Q: What does LDA give for O$_4$RuV [P2$_1$/c, monoclinic]?
A: The lattice constant a is 4.750 Å, the lattice constant b is 4.733 Å, the lattice constant c is 4.742 Å, the density is 6.729 g/cm³, the mean distance to the nearest neighbour is 1.915 Å and the β of the conventional cell is 90.45 °.

Q: What does PBE give for the $\mathrm{Bi_{Ti}}$ defect in rock salt titanium mononitride (1-in-16 replacement)?
A: The lattice constant a is 4.316 Å, the mean distance from the doped site to its 6 nearest neighbours is 2.287 Å and the change in volume per atom is 4.951 %.

Task: estimate the PBE+D3(BJ) result for the $\mathrm{Sn_{Ga}}$ defect (site 3 of 3) in ordered In$_{0.25}$Ga$_{0.75}$Se [P3m1, trigonal] (8.33% Sn doping).
Answer: lattice constant a 3.862 Å, lattice constant c 16.13 Å, mean distance from the doped site to its 4 nearest neighbours 2.682 Å and change in volume per atom 1.308 %

Task: estimate the PBE+D3(BJ) result for calcium iodide [P-3m1, trigonal].
Answer: lattice constant a 4.434 Å, lattice constant c 6.924 Å, density 4.140 g/cm³, mean distance to the nearest neighbour 3.119 Å and mean distance from Ca to its 6 nearest neighbours 3.119 Å
Experiment gives it a = 4.48, c = 6.96 Å (diffraction) and a density of 4 g/cm³ (298 K).

Q: What does PBEsol give for AlGa$_3$N$_2$P$_2$ [P3m1, trigonal]?
A: The lattice constant a is 3.502 Å and the lattice constant c is 11.65 Å.

Q: What does PBE give for Al substituting for Zn in a sheet of MgMnZn2Cl8 (1 in 6)?
A: The lattice constant a is 7.316 Å, the lattice constant b is 12.65 Å, the height between the outermost atoms is 2.860 Å, the mean distance from the doped site to its 6 nearest neighbours is 2.365 Å and the change in area per atom is 0.523 %.

Q: What does PBE give for the $\mathrm{Pb_{Ga}}$ defect in CsCl-type GaNi (1-in-16 replacement)?
A: The lattice constant a is 2.950 Å, the mean distance from the doped site to its 8 nearest neighbours is 2.680 Å and the change in volume per atom is 3.270 %.

Task: estimate the PBEsol result for a sheet of PbSnSe2.
Answer: lattice constant a 4.287 Å, mean distance to the nearest neighbour 2.722 Å, height between the outermost atoms 2.757 Å and mean distance from Se to its nearest neighbour 2.722 Å

Q: What does PBEsol give for ordered InP$_{0.75}$As$_{0.25}$ [R3m, rhombohedral] (biaxial ε$_∥$ = +1% in (0001) ∥ {111}_cubic)?
A: The lattice constant a is 4.236 Å and the lattice constant c is 40.73 Å.

Task: estimate the r²SCAN result for the $\mathrm{Si_{Al}}$ defect in full-Heusler AlRu$_2$Ti (1-in-8 replacement).
Answer: lattice constant a 6.046 Å, mean distance from the doped site to its 8 nearest neighbours 2.584 Å and change in volume per atom -0.533 %

Q: What does PBE+D3(BJ) give for MoSTe [P-3m1, trigonal]?
A: The lattice constant a is 3.319 Å and the lattice constant c is 12.93 Å.

Task: estimate the r²SCAN result for Ac [Fm-3m].
Answer: lattice constant a 5.702 Å, density 8.134 g/cm³, mean distance to the nearest neighbour 4.032 Å and mean distance from Ac to its 12 nearest neighbours 4.032 Å
Measurements on Ac (fcc, Fm-3m) find a density of 10.07 g/cm³ (298 K, X-ray).

Task: estimate the PBE result for Ag substituting for Ni in YNi2 [Fd-3m] (1 in 16).
Answer: lattice constant a 7.248 Å, mean distance from the doped site to its 6 nearest neighbours 2.636 Å and change in volume per atom 2.509 %

Q: What does PBE give for Zr5AgSb3 [P63/mcm]?
A: The lattice constant a is 8.727 Å and the lattice constant c is 5.898 Å.

Task: estimate the PBE+D3(BJ) result for ordered Hf$_{0.75}$Zr$_{0.25}$S$_2$ [C2/m, monoclinic].
Answer: lattice constant a 23.81 Å, lattice constant b 3.611 Å, lattice constant c 6.245 Å and β of the conventional cell 105.2 °

Task: estimate the PBE result for the $\mathrm{S_{C}}$ defect in CNZr$_3$ [R3c, rhombohedral] (12.5% S doping).
Answer: lattice constant a 5.740 Å, lattice constant c 16.02 Å, mean distance from the doped site to its 6 nearest neighbours 2.481 Å and change in volume per atom 1.762 %

Q: What does r²SCAN give for the $\mathrm{Si_{N}}$ defect (site 2 of 6) in AlIn$_2$N$_3$ [Cm, monoclinic] (4.17% Si doping)?
A: The lattice constant a is 17.82 Å, the lattice constant b is 3.383 Å, the lattice constant c is 5.617 Å, the mean distance from the doped site to its 4 nearest neighbours is 2.390 Å and the change in volume per atom is 2.771 %.

Q: What does r2SCAN+D3(BJ) give for WMo2ReS8 [Pmm2, #25]?
A: The lattice constant a is 3.164 Å, the lattice constant b is 12.31 Å and the lattice constant c is 5.503 Å.

Task: estimate the PBEsol result for As$_3$Cd$_4$Rb [R-3m, rhombohedral].
Answer: lattice constant a 4.469 Å, lattice constant c 36.69 Å, density 5.967 g/cm³, mean distance to the nearest neighbour 2.771 Å and shortest distance between two atoms 2.639 Å
Measurements on As3Cd4Rb (R-3m) find a = 4.475, c = 36.946 Å (200 K, diffraction).

Q: What does PBE+D3(BJ) give for In$_6$SSe$_5$ [Cm, monoclinic]?
A: The lattice constant a is 16.70 Å, the lattice constant b is 4.013 Å and the lattice constant c is 12.42 Å.

Task: estimate the PBE result for zinc-blende CuCl [F-43m].
Answer: lattice constant a 5.426 Å, density 4.116 g/cm³, mean distance to the nearest neighbour 2.349 Å and shortest distance between two atoms 2.349 Å
Experiment gives it a = 5.416 Å (sphalerite, 298 K) and a density of 4.14 g/cm³ (cubic, 298 K).

Q: What does PBEsol give for the $\mathrm{S_{P}}$ defect (next to 4 In) in AlAs$_2$In$_4$P$_3$ [Cm, monoclinic] (1-in-9 replacement)?
A: The lattice constant a is 7.253 Å, the lattice constant b is 4.180 Å, the lattice constant c is 17.10 Å, the mean distance from the doped site to its 4 nearest neighbours is 2.628 Å and the change in volume per atom is 1.166 %.

Task: estimate the PBE result for InGa2AlO6 [Cm].
Answer: lattice constant a 12.74 Å, lattice constant b 3.139 Å, lattice constant c 5.962 Å, density 5.388 g/cm³, mean distance to the nearest neighbour 1.873 Å and β of the conventional cell 102.7 °

Q: What does LDA give for HfO$_4$Sn [P2$_1$/m, monoclinic]?
A: The lattice constant a is 5.835 Å, the lattice constant b is 3.419 Å, the lattice constant c is 7.121 Å, the density is 9.018 g/cm³, the mean distance to the nearest neighbour is 2.034 Å and the β of the conventional cell is 110.6 °.

Task: estimate the PBE result for ordered Ta$_{0.5}$Nb$_{0.5}$C [P-6m2, hexagonal].
Answer: lattice constant a 3.051 Å, lattice constant c 5.754 Å, density 10.67 g/cm³, mean distance to the nearest neighbour 2.273 Å and shortest distance between two atoms 2.272 Å

Q: What does r²SCAN give for the $\mathrm{Ag_{Mg}}$ defect in antifluorite magnesium germanide [Fm-3m, cubic] (1-in-32 replacement)?
A: The lattice constant a is 6.363 Å, the mean distance from the doped site to its 4 nearest neighbours is 2.812 Å and the change in volume per atom is -0.190 %.

Task: estimate the PBE result for MgCd2Se3 [P3m1].
Answer: lattice constant a 4.340 Å and lattice constant c 10.60 Å

Q: What does r²SCAN give for the $\mathrm{Bi_{Te}}$ defect in Cd$_3$Se$_2$Te [P-3m1, trigonal] (1-in-4 replacement)?
A: The lattice constant a is 4.077 Å, the lattice constant c is 10.34 Å, the mean distance from the doped site to its 6 nearest neighbours is 3.074 Å and the change in volume per atom is 0.409 %.

Task: estimate the PBEsol result for the $\mathrm{Mo_{Mn}}$ defect in L10 GaMn (biaxial ε$_∥$ = +1.5% on (001), 12.5% Mo).
Answer: lattice constant a 2.727 Å, lattice constant c 3.607 Å, mean distance from the doped site to its 12 nearest neighbours 2.695 Å and change in volume per atom 2.765 %

Q: What does r²SCAN give for Al$_3$GaIn$_2$N$_6$ [P3m1, trigonal]?
A: The lattice constant a is 3.252 Å and the lattice constant c is 16.02 Å.

Q: What does r²SCAN give for the $\mathrm{Ag_{Pd}}$ defect (next to 4 Pd and 8 Ti) in Pd$_3$Ti$_2$ [Cmcm, orthorhombic] (8.33% Ag doping)?
A: The lattice constant a is 14.34 Å, the lattice constant b is 4.701 Å, the lattice constant c is 4.627 Å, the mean distance from the doped site to its 12 nearest neighbours is 2.859 Å and the change in volume per atom is 0.894 %.

Q: What does r2SCAN+D3(BJ) give for the $\mathrm{As_{S}}$ defect (site 3 of 3) in ordered GaSe$_{0.625}$S$_{0.375}$ [P3m1, trigonal] (1-in-9 replacement)?
A: The lattice constant a is 3.710 Å, the lattice constant c is 31.45 Å, the mean distance from the doped site to its 3 nearest neighbours is 2.401 Å and the change in volume per atom is -0.014 %.